DFT results

We ran DFT-PBEsol on a substitutional antimony impurity at the zinc site ($\mathrm{Sb_{Zn}}$) in Zn$_{2}$HfO$_{4}$ (No. 12) (1 in 10) and found that its net magnetic moment of the simulation cell (spin only) is 1 μB and its highest spin moment of any atom is 0.134 μB.

When the (100) surface of LaCo2P2 (P4/nmm) (4.0 Å film) is calculated with DFT-r2SCAN (remark: doubtful), the surface energy γ is 1.2 J/m2.

When BaCu$_{2}$InSe$_{2}$S$_{2}$ (No. 42) is calculated with DFT (LDA) (remark: doubtful: it includes the strain energy of another functional's geometry), the E$_{f}$ is -0.7 eV/atom.

When a neutral missing tantalum atom ($\mathrm{v_{Ta}}$) (next to 4 Al and 8 Ta) in Ta$_{2}$Al (No. 141) (24-atom cell, Al-rich) is calculated with DFT-HSE06 (remark: doubtful: it includes the strain energy of another functional's geometry), the ΔE$_{f}$ is 2.6 eV.

When Pt$_{4}$Ag (1 0 0) (No. 87) (9.4 Å film) is calculated with DFT-r2SCAN, the mean nearest-neighbour distance is 2.682 Å, the vertical distance between the film's topmost and bottommost nuclei is 8.418 Å and the shortest nearest-neighbor distance is 2.625 Å.

When neutral manganese on the molybdenum site ($\mathrm{Mn_{Mo}}$) in TaNbMoMn (No. 216) (32-atom cell, from the pure elements) is calculated with DFT (LDA) (remark: doubtful: it includes the strain energy of another functional's geometry), the ΔE$_{f}$ is 0.2 eV.

When a substitutional fluorine impurity at the oxygen site ($\mathrm{F_{O}}$) in Ba$_{2}$ScAsO$_{6}$ (No. 225) (1 in 24) is calculated with DFT-PBEsol (remark: doubtful), the net magnetic moment of the simulation cell (spin only) is 0.111 μB and the highest spin moment of any atom is 0.021 μB.

We ran DFT-r2SCAN on the (100) surface of Mg4RhCu (I422) (9.5 Å film) and found that its surface energy γ is 1.4 J/m2.

When a substitutional silver impurity at the nickel site ($\mathrm{Ag_{Ni}}$) in LaNiO$_{2}$ (No. 123) (1 in 8) is calculated with DFT-r2SCAN, the density of states within about 0.4 eV of the Fermi energy is 0.143 states/eV per atom, the near-E$_{F}$ spin polarization is 44.27 %, the net magnetic moment of the simulation cell (spin only) is 6.542 μB and the highest spin moment of any atom is 1.150 μB.

When a neutral Ba vacancy in BaSrRhGe (R3m) (28-atom cell, from the pure elements) is calculated with DFT-PBEsol, the ΔE$_{f}$ is 2.0 eV.

When a substitutional tin impurity at the cadmium site ($\mathrm{Sn_{Cd}}$) (6-fold site) in Au$_{3}$Cd$_{5}$ (No. 15) (1 in 20) is calculated with DFT-r2SCAN, the lattice parameter a is 12.82 Å, the cell parameter along the b axis is 10.61 Å, the lattice constant c is 5.720 Å, the ⟨d⟩ from the doped site to its 6 NNs is 2.852 Å and the per-atom volume change ΔV/V$_{0}$ is 2.346 %.

We ran MS-B86bl on ordered Hf$_{0.25}$Zr$_{0.25}$Ti$_{0.5}$N (1 1 0) (No. 99) (6.6 Å film) and found that its work function Φ is 2.1 eV.

As measured, bulk KBiS2 (R-3m) has a band gap of 1.55 eV (powder, diffuse reflectance). When the (10-10) surface of KBiS2 (P-3m1) (7.0 Å film) is calculated with sX-LDA, the theoretical VBM–CBM gap is 2.1 eV.

When Sc5SiSe4 (I4/m) is calculated with optB88-vdW (remark: doubtful: it includes the strain energy of another functional's geometry), the E$_{f}$ is -1.6 eV/atom.

Measurements on undoped AgGaS2 (chalcopyrite, I-42d) find a band gap of 2.69 eV (300 K, direct). When a substitutional lead impurity at the gallium site ($\mathrm{Pb_{Ga}}$) in chalcopyrite silver gallium sulfide (1 in 16) is calculated with DFT-PBEsol (remark: doubtful: the moment doesn't fit the electron count, so bands are partly filled on this k-mesh), the theoretical largest energy gap near the Fermi level is 0.423 eV and the theoretical energy gap between occupied and unoccupied states is 0.000 eV.

We ran optB88-vdW on the (1 1 0) surface of Rb$_{2}$SiF$_{6}$ (rubidium hexafluorosilicate) (No. 225) (5.9 Å film) and found that its EA is 1.1 eV.